* orthorhombic GeVCSn (Pmm2, orthorhombic): MACE-MPA-0 (machine-learned potential) (remark: doubtful: it relaxed to a cell whose proportions differ from the given one's by over 8%; without LO-TO splitting) highest optical phonon frequency at Γ 480 cm-1
* trigonal InGaAlAs3 (P3m1, trigonal): PBE (remark: without LO-TO splitting) highest optical phonon frequency at Γ 344 cm-1
* trigonal CdHgS2 (P3m1, trigonal), biaxial ε_∥ = +0.8%, (10-10) plane: LDA (remark: without LO-TO splitting) highest optical phonon frequency at Γ 307 cm-1
* rhombohedral Pt3Cu3Al2 (R-3m, rhombohedral): PET-OMat-S (machine-learned potential) (remark: without LO-TO splitting) highest optical phonon frequency at Γ 309 cm-1
* CaCd2Sb2 (P-3m1), on the lattice of CaMn2Sb2: PBEsol (remark: without LO-TO splitting) highest optical phonon frequency at Γ 207 cm-1
* L12 PdCo3: PBE (remark: without LO-TO splitting) highest optical phonon frequency at Γ 229 cm-1
* WMoAl10 (P312): PET-OMAD-S (machine-learned potential) (remark: without LO-TO splitting) highest optical phonon frequency at Γ 394 cm-1
* hexagonal SiC (P6_3/mmc, hexagonal), uniaxial [11-20] strain of -1%: CHGNet 0.3.0 (machine-learned potential) (remark: without LO-TO splitting) highest optical phonon frequency at Γ 689 cm-1; vs experiment: unstrained SiC (3C (zinc blende), F-43m): highest zone-centre phonon 797.5 cm⁻¹ (292 K, FTIR reflectance)
* MgGeN2 (R-3m), -1% biaxial strain in the (0001) plane: MACE-MPA-0+D3(BJ) (machine-learned potential) (remark: without LO-TO splitting) highest optical phonon frequency at Γ 659 cm-1
* tetragonal LaSbAl2O6 (I-42m, tetragonal): SevenNet-l3i5 (machine-learned potential) (remark: without LO-TO splitting) highest optical phonon frequency at Γ 715 cm-1
* CdPbO2, nanosheet: MACE-MPA-0 (machine-learned potential) (remark: without LO-TO splitting) highest optical phonon frequency at Γ 477 cm-1
* trigonal Ga3PAsSb (P3m1, trigonal): PET-OMat-S (machine-learned potential) (remark: without LO-TO splitting) highest optical phonon frequency at Γ 327 cm-1
* PtPdSi (F-43m), -1.5% uniaxial strain along [001]: rev-vdW-DF2 (remark: without LO-TO splitting) highest optical phonon frequency at Γ 323 cm-1
* monoclinic PtPdNi2 (C2/m, monoclinic): SevenNet-l3i5 (machine-learned potential) (remark: without LO-TO splitting) highest optical phonon frequency at Γ 246 cm-1
* BaCo2ZrO6 (P4/mmm): SevenNet-0 (machine-learned potential) (remark: without LO-TO splitting) highest optical phonon frequency at Γ 640 cm-1
* CdSnO3 (R32): PBE+D3(BJ) (remark: without LO-TO splitting) highest optical phonon frequency at Γ 605 cm-1